We ran SevenNet-l3i5 (machine-learned potential) on LiAlSn₂O₆ (R3) (biaxially strained by +1.2% in the (0001) plane) and found that its volume per atom is 11 Å3/atom. When matlockite-type SrFCl (P4/nmm) (-1.2% biaxial strain in the (001) plane) is calculated with DFT (PBEsol), the volume per atom is 19 Å3/atom. Measurements on unstrained SrFCl (P4/nmm) find a volume of 19.74 Å³/atom (diffraction). When Hf3TiO8 (C222) is calculated with DFT (PBEsol), the volume per atom is 13 Å3/atom. When Ti8CN7 (Cmmm) (+2% biaxial strain in the (001) plane) is calculated with DFT (PBE), the volume per atom is 10 Å3/atom. We ran DFT-LDA on gallium selenide (I4/mcm) (+1.2% strain applied along the [110] axis) and found that its volume per atom is 21 Å3/atom. Experimentally, unstrained GaSe (P63/mmc) has a volume of 24.13 Å³/atom (diffraction). When ZrWMo₂N₄ (P3̄m1) (biaxially strained by -1.5% in the (112̄0) plane) is calculated with SevenNet-l3i5 (machine-learned potential), the volume per atom is 11 Å3/atom. We ran PBEsol+D3 on ordered ZnSe₀.₅Te₀.₅ (P3m1) (biaxially strained by +3% in the (0001) plane) and found that its volume per atom is 26 Å3/atom. We ran r2SCAN meta-GGA on CdZnSSe (P3m1) and found that its volume per atom is 24 Å3/atom. When CdZnSeTe (R3m) is calculated with MACE-MPA-0 (machine-learned potential), the volume per atom is 24 Å3/atom. When NbMo₃S₈ (Imm2) (-2.4% strain applied along the [100] axis) is calculated with GFN1-xTB (tight binding), the volume per atom is 17 Å3/atom. When monoclinic aluminum niobate (C2/m) is calculated with r2SCAN+rVV10, the volume per atom is 12 Å3/atom. We ran r2SCAN meta-GGA on antiperovskite La₃InN (P = 1 GPa) and found that its volume per atom is 27 Å3/atom. Experiment gives La3InN (Pm-3m) at ambient pressure a volume of 26.96 Å³/atom (diffraction). We ran DFT-LDA on Li₂SnMoO₆ (R3̄) (biaxially strained by -1.5% in the (0001) plane) and found that its volume per atom is 10 Å3/atom. When SnGeTe2 (Pm) is calculated with revPBE, the volume per atom is 32 Å3/atom. When GaAl2AsSb2 (P3m1) (-1.5% biaxial strain in the (0001) plane) is calculated with SevenNet-0 (machine-learned potential), the volume per atom is 27 Å3/atom. We ran MACE-MPA-0 (machine-learned potential) on Ni₇Si₄ (P6̄m2) (biaxially strained by +1% in the (0001) plane) and found that its volume per atom is 12 Å3/atom. When ordered W₀.₅Mo₀.₅O₃ (P2₁) (biaxially strained by -2% in the (001) plane) is calculated with PET-MAD-S 1.6 (machine-learned potential), the volume per atom is 14 Å3/atom. We ran DFT (PBE) on ordered Mg₀.₂₅Zn₀.₇₅S (R3̄m) and found that its volume per atom is 17 Å3/atom. We ran DFT (PBE) on Ru7Co (Pmmm) (+1.6% biaxial strain in the (001) plane) and found that its volume per atom is 14 Å3/atom. We ran DFT (PBEsol) on W₂Co (Fmmm) and found that its volume per atom is 14 Å3/atom. When Sr₂MgIrO₆ (Fm3̄m) is calculated with MACE-MPA-0 (machine-learned potential), the volume per atom is 13 Å3/atom. When Bi₃SbTe₆ (C2/m) is calculated with PBE+D3(BJ), the volume per atom is 33 Å3/atom. When BaCaSn₂O₆ (P4/mmm) (biaxially strained by -2.4% in the (001) plane) is calculated with MACE-MPA-0 (machine-learned potential), the volume per atom is 14 Å3/atom. We ran MACE-MPA-0 (machine-learned potential) on magnesium silicon phosphide (P3m1) and found that its volume per atom is 21 Å3/atom. Measurements on MgSiP2 (I-42d) find a volume of 20.65 Å³/atom (diffraction). We ran MACE-MPA-0 (machine-learned potential) on B2 ScAg (Pm-3m) and found that its volume per atom is 20 Å3/atom. In the lab, ScAg (Pm-3m) shows a volume of 19.86 Å³/atom (diffraction). We ran DFT (PBEsol) on tetragonal WSi2 (I4/mmm) (-1.5% biaxial strain in the (100) plane) and found that its volume per atom is 13 Å3/atom. When unstrained WSi2 (I4/mmm) is measured, the volume is 13.48 Å³/atom (diffraction). When SiIn (I4̄m2) is calculated with DFT (PBEsol), the volume per atom is 21 Å3/atom. When FePdB₂ (Pmc2₁) is calculated with DFT (PBE), the volume per atom is 9 Å3/atom. We ran optB88-vdW on K (Im-3m) and found that its volume per atom is 62 Å3/atom. Experimentally, it has a volume of 72.23 Å³/atom (78 K, diffraction). We ran DFT (PBE) on rock salt zinc telluride (Fm3̄m) and found that its volume per atom is 24 Å3/atom. In the lab, ZnTe (F-43m) shows a volume of 28.22 Å³/atom (diffraction). We ran r2SCAN meta-GGA on RbKS₃ (Cmc2₁) and found that its volume per atom is 29 Å3/atom. We ran PET-OMat-S (machine-learned potential) on GeSn2N4 (I-42d) (at 16 GPa) and found that its volume per atom is 12 Å3/atom.